Simulation summary

With PET-MAD-S 1.6 (machine-learned potential), we obtain for TaTiMo2 [Fm-3m] a bulk modulus of 173 GPa.
Experimentally, VAl3 (I4/mmm) has a = 3.78, c = 8.321 Å (D022). Calculations on D022 vanadium trialuminide with DFT-PBEsol yield a density of 3.801 g/cm³, a mean distance to the nearest neighbour of 2.643 Å, a lattice constant a of 3.738 Å, a lattice constant c of 8.247 Å and a mean distance from the V site to its 12 nearest neighbours of 2.736 Å.
Measurements on TiC (Fm-3m) at ambient pressure find a volume of 10.13 Å³/atom (diffraction). With MEAM (force field), we obtain for rock-salt titanium monocarbide [Fm-3m] (at 12 GPa) a volume of 10.3 Å³ per atom.
Calculations on Zr3Al [Pm-3m] (at 2 GPa) with DFT-r2SCAN yield a density of states within about 0.2 eV of the Fermi level of 0.689 states/eV per atom and a mean Fermi velocity of 3.387 10⁵ m/s.
With PBE+D3, we obtain for BaFCl [P4/nmm] (lattice fixed to that of SrFCl) a hole mass (harmonic mean over directions) of 1.156 m_e.
When PbS (Fm-3m) is measured, the volume is 26.15 Å³/atom (diffraction). With DFT (LDA), we obtain for lead sulphide [P63/mmc] a volume of 30.0 Å³ per atom.
With PBEsol+D3(BJ), we obtain for strontium difluoride [Fm-3m] (lattice fixed to that of HgF2) a mean electron mass of 0.51 electron masses.
With DFT-PBEsol, we obtain for ScCo2Si2 [I4/mmm] a bulk modulus of 171 GPa.
Calculations on ScInN2 [R-3m] with DFT-PBEsol yield a long-wavelength refractive index (mean over directions) of 3.152.
With DFT-PBEsol, we obtain for SnSiO3 [R-3] an elastic constant C13 of 7.70 GPa, an elastic constant C33 of 23.31 GPa, an elastic constant C44 of 18.41 GPa, a Poisson's ratio (Hill average) of 0.183, a longitudinal speed of sound in a polycrystal of 4.608 km/s and a transverse speed of sound in a polycrystal of 2.871 km/s.
With DFT-HSE06, we obtain for HfSiC2 [R3m] ((0001)-plane biaxial strain: +2.4%) a calculated band gap of 2.15 eV.
With DFT-PBEsol, we obtain for RuIr [P-3m1] a lattice constant a of 2.710 Å, a lattice constant c of 8.617 Å, a density of 17.77 g/cm³ and a mean distance to the nearest neighbour of 2.628 Å.
Calculations on ordered Sn0.5Ge0.5Se2 [I-4] with DFT-HSE06 yield a calculated band gap of 2.04 eV.
Experimentally, unstrained ZnS (F-43m) has a volume of 19.78 Å³/atom (diffraction). Calculations on zinc-blende ZnS [F-43m] (+1% uniaxial deformation along [110]) with DFT-PBEsol yield a volume of 19.2 Å³ per atom.
As measured, unstrained SnS2 (berndtite, P-3m1) has a density of 4.5 g/cm³ (synthetic). As measured, unstrained SnS2 (trigonal, P-3m1) has a = 3.64, c = 5.87 Å. Calculations on 1T-tin(IV) sulfide ((0001)-plane biaxial strain: -0.8%) with PBE+D3(BJ) yield a lattice constant a of 3.639 Å, a lattice constant c of 5.822 Å, a density of 4.548 g/cm³, a mean distance to the nearest neighbour of 2.575 Å, a shortest distance from S to its first shell of neighbours of 2.575 Å and a longest distance from S to its first shell of neighbours of 2.575 Å.
With PET-OMat-S (machine-learned potential), we obtain for Ga2AlP2Sb [I-4m2] a lowest optical phonon at the zone centre (negative if imaginary) of 65.80 cm⁻¹, a mean lattice thermal conductivity at 300 K of 16.45 W/(m K), a lattice thermal conductivity across the c axis at 300 K of 19.11 W/(m K) and a mean lattice thermal conductivity at 300 K with a single isotope of each element of 16.71 W/(m K).
Calculations on W2PdB2 [Immm] with DFT-PBEsol yield a longitudinal speed of sound in a polycrystal of 5.863 km/s, a transverse speed of sound in a polycrystal of 3.104 km/s and an elastic Debye temperature of 461.9 K.
With DFT (LDA), we obtain for ZrWN [P3m1] (on the lattice of TiWN) a calculated band gap of 0.00 eV.
With DFT-PBEsol, we obtain for wurtzite GeC [P63mc] (-1% biaxial strain in the (0001) plane) an energy relative to the unstrained cell of 4.385 meV/atom and a mean in-plane stress, positive in tension of -5.254 GPa.
With PET-OMAD-S (machine-learned potential), we obtain for YPb3S4 [Pm-3m] a shear modulus (Hill average) of 20.88 GPa, a Young's modulus (Hill average) of 56.34 GPa, a highest zone-centre vibration of the computed cell of 172.6 cm⁻¹, an energy of mixing from YS and PbS in the Fm-3m structure of 68.94 meV/atom, a Poisson's ratio (Hill average) of 0.349 and a longitudinal speed of sound in a polycrystal of 3.553 km/s.
With MACE-MPA-0 (machine-learned potential), we obtain for Ni2GeSi [Pmm2] (remark: doubtful) a lowest optical phonon at the zone centre (negative if imaginary) of 117.2 cm⁻¹.
With TPSS, we obtain for Ba2ZnN2 [I4/mmm] a mean electron mass of 0.79 electron masses.
Calculations on NiRu [P4/mmm] with PET-OMAD-S (machine-learned potential) yield a bulk modulus of 273 GPa.
With DFT-PBEsol, we obtain for TiSiC2 [R3m] ((0001)-plane biaxial strain: -0.75%) a volume of 11.5 Å³ per atom.